Calculations on CsY2TlSe4 (No. 187) with GGA-PBEsol yield a wavenumber of the lowest-lying optical phonon at the Brillouin zone centre (negative if imaginary) of 37.42 cm-1, a mean clamped-ion dielectric constant of 6.990, an orientationally averaged refractive index in the long-wavelength limit of 2.644 and a double refraction (ne − no) of -0.089.

With MACE-MPA-0 (machine-learned potential), we obtain for Ga2AlN2P (No. 156) an elastic tensor component C44 of 51.53 GPa, a Poisson's ratio (Hill) of 0.286, an empirical Vickers hardness estimate of 8.340 GPa, a polycrystalline longitudinal sound velocity of 6.430 km/s, an aggregate shear-wave velocity VS of 3.520 km/s and a θD from the mean sound velocity of 484.9 K.

With HSE, we obtain for Sb2AlAs3 (No. 164) an electronic DOS in a window of about ±0.2 eV centered on the Fermi energy of 0.303 states/eV per atom.

Calculations on RbNaCd2P2 (No. 99) with DD-RSH-CAM yield a calculated energy band gap of 0.94 eV.

Calculations on CsNaOsO4 (No. 82) (-1.5% equibiaxial strain in (100), other strain components zero) with MGGAC yield a calculated minimum direct band gap of 1.839 eV.

With r²SCAN, we obtain for TlInBi2S4 (No. 166) (superlattice with a 2 + 2 repeat) a mean atomic volume of 26.8 Å3/atom.

Calculations on BaCaBi2O4I2 (No. 38) with r²SCAN yield a static εr of 14.3.

With r²SCAN, we obtain for AgCr2BiBr8 (No. 97) (remark: not the ground state; without LO-TO splitting) a maximum zone-center phonon frequency (no LO-TO splitting) of 246 cm-1.

With r²SCAN, we obtain for HfTi2N2 (No. 71) (at 5 GPa) a wavenumber of the lowest-lying optical phonon at the Brillouin zone centre (negative if imaginary) of 156.4 cm-1.

Calculations on ZrTiN (Cmmm) with HSE yield a mean atomic volume of 14.0 Å3/atom.

With HSE06+D3(BJ), we obtain for In2O2ClBr (No. 25) a largest normal-mode wavenumber at the simulation cell's Brillouin-zone center of 651.2 cm-1.

Calculations on LaIrGa5 (No. 123) with HSE03 yield a calculated energy band gap of 0.00 eV.

With r²SCAN, we obtain for TiRuFeGe (F-43m) (-1.5% uniaxial strain along [001]) (remark: without LO-TO splitting) a maximum zone-center phonon frequency (no LO-TO splitting) of 287 cm-1.

Calculations on SrPbTeO6 (No. 149) with LDA yield a CBM effective mass of 0.40 m_0.

Calculations on AgCuZnSiSe4 (No. 82) with GGA-PBEsol yield a VRH shear modulus G of 23.60 GPa, a VRH Young's modulus of 63.40 GPa, an elastic tensor component C11 of 88.02 GPa, an elastic tensor component C12 of 55.48 GPa and an elastic tensor component C13 of 57.99 GPa.

With r²SCAN, we obtain for Ca2YMg3 (No. 123) a 300 K lattice-scattering resistivity in the basal plane of 20.19 μΩ·cm, a ρc (phonon-limited, 300 K) of 22.41 μΩ·cm, an electron-phonon coupling strength λ of 0.317 and an electron MFP at 300 K of 7.239 nm.

Calculations on ordered Rb0.8Cs0.2H (No. 166) with r2SCAN+D4 yield a CBM effective mass of 0.54 m_0.

With r²SCAN, we obtain for SrLaCu2As2 (P-3m1) (on the lattice of SrLaPt2As2) an electronic DOS in a window of about ±0.2 eV centered on the Fermi energy of 0.336 states/eV per atom, a polarization-averaged intraband plasma energy of 2.471 eV, a bare in-plane plasma frequency ωp,ab of 2.954 eV, an unscreened plasma frequency along c of 0.929 eV, a direction-averaged resistivity scaling figure of merit (ρ0λ) of 31.36 10⁻¹⁶ Ω m² and a basal-plane ρλ of 22.29 10⁻¹⁶ Ω m².

Calculations on CrAu2Pd (No. 123) with vdW-DF-cx yield an electronic DOS in a window of about ±0.2 eV centered on the Fermi energy of 0.645 states/eV per atom, an average band velocity magnitude at EF of 3.262 10⁵ m/s, a spin polarization near the Fermi level of 85.32 % and a maximum local spin moment of 3.493 μB.

With r²SCAN, we obtain for Rh2PdZn3 (No. 123) an electronic DOS in a window of about ±0.2 eV centered on the Fermi energy of 0.369 states/eV per atom, a polarization-averaged intraband plasma energy of 5.686 eV, a bare in-plane plasma frequency ωp,ab of 5.951 eV, an unscreened plasma frequency along c of 5.115 eV, a direction-averaged resistivity scaling figure of merit (ρ0λ) of 11.20 10⁻¹⁶ Ω m² and a basal-plane ρλ of 10.14 10⁻¹⁶ Ω m².

Calculations on CuSnBi (F-43m) with r²SCAN yield a formation enthalpy of 0.16 eV atom⁻¹.

Calculations on LiAgZnBr4 (No. 82) with SevenNet-l3i5 (machine-learned potential) yield a bulk modulus B0 of 12 GPa.

In the lab, MgO2 (Pa-3) shows an optical gap of 4.41 eV (nanostructure, UV-Vis absorption). Calculations on MgO2 (Pa-3) (-1% biaxial strain in the (001) plane) with M11 yield a calculated energy band gap of 12.24 eV.

With r²SCAN, we obtain for Sr3ZnMg3Si2 (P-62m) a crystallographic density Dx of 3.230 g/cm^3, an average nearest-neighbor distance of 3.009 Å, a lattice parameter a of 7.554 Å, a lattice parameter c of 4.757 Å and an average Mg-site bond length (12 nearest neighbors) of 3.324 Å.

Calculations on Tl2CdF4 (No. 139) with PET-MAD-S 1.6 (machine-learned potential) yield a mean atomic volume of 19.0 Å3/atom.

In experiments on FeC2N2S2 (C2/m), the band gap is 3.2 eV (powder, diffuse reflectance). With HSE, we obtain for FeC2N2S2 (No. 12) (remark: not the ground state) a calculated energy band gap of 2.57 eV.

In the lab, AgAlTe2 (I-42d) at ambient pressure shows a volume of 29.31 Å³/atom (diffraction). Calculations on AgAlTe2 (I-42d) (at 2 GPa) with HSE yield a mean atomic volume of 29.6 Å3/atom.

Calculations on ordered In0.8Al0.2As (No. 160) with r²SCAN yield a mh* (harmonic average over directions) of 0.081 m_0.

Calculations on ordered GaAs0.4Sb0.6 (No. 166) with LDA (remark: doubtful: it includes the strain energy of another functional's geometry) yield a formation enthalpy of 0.00 eV atom⁻¹.

With vdW-DF3-opt1, we obtain for MgRh5 (No. 189) an electronic DOS in a window of about ±0.2 eV centered on the Fermi energy of 1.231 states/eV per atom.

Calculations on cobalt(II) selenide (No. 194) with GGA-PBEsol (remark: doubtful: two programs disagree under PBEsol) yield a linear thermal expansivity along c at 300 K of 6.980 ×10⁻⁶ K⁻¹.

With GGA-PBEsol, we obtain for ZrRuAl (No. 63) an electronic DOS in a window of about ±0.2 eV centered on the Fermi energy of 0.576 states/eV per atom, a VRH shear modulus G of 69.87 GPa, a VRH Young's modulus of 183.7 GPa, a polarization-averaged intraband plasma energy of 4.742 eV, a direction-averaged resistivity scaling figure of merit (ρ0λ) of 11.60 10⁻¹⁶ Ω m² and a Poisson's ratio (Hill) of 0.315.